With r2SCAN meta-GGA, we obtain for indium-site tin (site 2 of 3) in AlIn2P3 (C2, No. 5) (1 in 16) a lattice constant a of 5.769 Å, a lattice constant b of 17.25 Å, a lattice constant c of 5.783 Å, a mean distance from the doped site to its 4 nearest neighbours of 2.550 Å and a change in volume per atom of 0.544 %.

With HSE06 hybrid DFT, we obtain for aluminum-site germanium (4-fold site) in Al3ZnPd4La2 (C222, No. 21) (1 in 9) (remark: doubtful: it relaxed to a cell whose proportions differ from the given one's by over 8%) a density of states within about 0.4 eV of the Fermi level of 0.446 states/eV per atom.

With HSE06 hybrid DFT, we obtain for Ga3Y5Ge (Cm, No. 8) a calculated band gap of 0.0 eV.

With DFT-LDA, we obtain for a neutral antimony antisite on the indium site in SnIn2Ni6Sb (P-6m2, No. 187) (30-atom cell) a density of states within about 0.4 eV of the Fermi level of 0.613 states/eV per atom.

With rVV10, we obtain for a neutral germanium antisite on the tellurium site (site 8 of 8) in Ge2Bi3SbTe8 (P1, No. 1) (28-atom cell) a calculated widest gap near the Fermi level of 0.377 eV and a calculated gap between filled and empty levels of 0.000 eV.

Calculations on Ag substituting for Zn in LiNbO3-type ZnTiO3 (R3c) (25% Ag) with DFT (PBEsol) yield a net spin moment of the cell of 1 μB and a largest spin moment on one atom of 0.390 μB.

Calculations on Al2CuNi2Ti (Amm2, No. 38) with HSE06 hybrid DFT (remark: doubtful: it includes the strain energy of another functional's geometry) yield an energy of formation of -0.4 eV per atom.

With optB88-vdW, we obtain for zinc-site lithium (site 1 of 3) in Ga3InZn4Ca2 (C222, No. 21) (1 in 12) a density of states within about 0.4 eV of the Fermi level of 0.362 states/eV per atom.

With MGGAC, we obtain for a neutral sulfur interstitial in Y8GeSe3S3 (R-3m, No. 166) (30-atom cell) a density of states within about 0.4 eV of the Fermi level of 0.375 states/eV per atom.

With r²SCAN+SOC, we obtain for antimony-site lead in AgBaSbSe3 (P21/m, No. 11) (1 in 4) a calculated widest gap near the Fermi level of 1.034 eV and a calculated gap between filled and empty levels of 0.000 eV.

With r²SCAN+SOC, we obtain for Rh7Ti (Fm-3m, No. 225) a density of states within about 0.4 eV of the Fermi level of 0.953 states/eV per atom.

Calculations on aluminum-site mercury (site 3 of 7) in Al7As2Sb5 (R3m, No. 160) (1 in 21) with r2SCAN meta-GGA yield a lattice constant a of 4.270 Å, a lattice constant c of 73.70 Å, a mean distance from the doped site to its 4 nearest neighbours of 2.727 Å and a change in volume per atom of 0.688 %.

With r2SCAN meta-GGA, we obtain for MgCo4Sn6 (I-42m) an energy of formation of 0.0 eV per atom.

Calculations on a (11-20)-oriented NbHf3N4 surface (R-3m, No. 166) (7.9 Å film) with HSE06 hybrid DFT yield a density of states within about 0.2 eV of the Fermi level of 0.422 states/eV per atom.

Calculations on MnK2I5Cl (I4mm, No. 107) with HSE06 hybrid DFT (remark: doubtful: the cell and its end members may not have kept one structure) yield an energy of mixing from K2MnCl6 and K2MnI6 in the Fm-3m structure of 5.410 meV/atom.

Calculations on a (10-10)-oriented Zn6Y2Ge3 surface (P-62m, No. 189) (12.9 Å film) with r2SCAN meta-GGA yield a surface energy of 1.2 J/m².

With r2SCAN meta-GGA, we obtain for a (100)-oriented Ga3In2P5 surface (I-4m2, No. 119) (7.9 Å film) a surface energy of 0.8 J/m².

With DFT (PBEsol), we obtain for a neutral gold interstitial in Zn3AuHf4 (Pmm2, No. 25) (32-atom cell) a density of states within about 0.4 eV of the Fermi level of 0.752 states/eV per atom.

With SOGGA, we obtain for zirconium-site scandium in CuZrHf4 (P4/mmm, No. 123) (1 in 4) a density of states within about 0.4 eV of the Fermi level of 1.070 states/eV per atom.

Calculations on a neutral sulfur interstitial in ReTa2S5Se (Cm, No. 8) (36-atom cell) with optB88-vdW yield a density of states within about 0.4 eV of the Fermi level of 0.292 states/eV per atom.

With r2SCAN meta-GGA, we obtain for a (110)-oriented BiPbO2Cl surface (Cmcm, No. 63) (15.3 Å film) an electron affinity of 2.9 eV.

Calculations on a neutral copper monovacancy in CuNiScMg (F-43m, No. 216) (32-atom cell) with DFT (PBEsol) yield a density of states within about 0.4 eV of the Fermi level of 0.677 states/eV per atom.

Calculations on a neutral zirconium monovacancy in Al3CuNiPdZr3 (P-6, No. 174) (27-atom cell) with HSE06 hybrid DFT yield a density of states within about 0.4 eV of the Fermi level of 0.501 states/eV per atom.

With DFT (PBEsol), we obtain for HgBe3TeS3 (R3m, No. 160) (remark: doubtful) a mean electronic relative permittivity of 7.459 and a long-wavelength refractive index (mean over directions) of 2.731.

With DFT (PBEsol), we obtain for Sn2Ge4SeTe5 (P1) a lattice constant a of 4.219 Å, a lattice constant b of 7.510 Å and a lattice constant c of 11.11 Å.

With HSE06 hybrid DFT, we obtain for aluminum-site germanium (next to 6 Al, 2 Pt and 6 Ru) in Al4PtRu3 (Pmmm, No. 47) (1 in 16) a density of states within about 0.4 eV of the Fermi level of 0.234 states/eV per atom.

Calculations on BiAgSr (F-43m, No. 216) with BLYP yield a volume of 34 Å³ per atom. As measured, BiAgSr (P63/mmc) has a volume of 29.10 Å³/atom (diffraction).

Calculations on a (10-10)-oriented beta-ThNa2F6 surface (10.4 Å film) with DFT (PBEsol) yield an ionization potential of 7.9 eV.

With r²SCAN+SOC, we obtain for delafossite CoPdO2 (R-3m, No. 166) a density of states within about 0.4 eV of the Fermi level of 0.180 states/eV per atom.

With HSE06 hybrid DFT, we obtain for a (010)-oriented Bi4AuPd surface (P21/c, No. 14) (10.2 Å film) (remark: doubtful: it includes the strain energy of another functional's geometry) a surface energy of 0.3 J/m².

With DFT (PBEsol), we obtain for a neutral palladium antisite on the aluminum site in Al3CuNiPdY3 (P3, No. 143) (27-atom cell, from the pure elements) a defect formation energy of -0.1 eV.

Calculations on Sn3SiGe (Imm2, No. 44) with PET-OMAD-S (machine-learned potential) yield a volume of 29 Å³ per atom.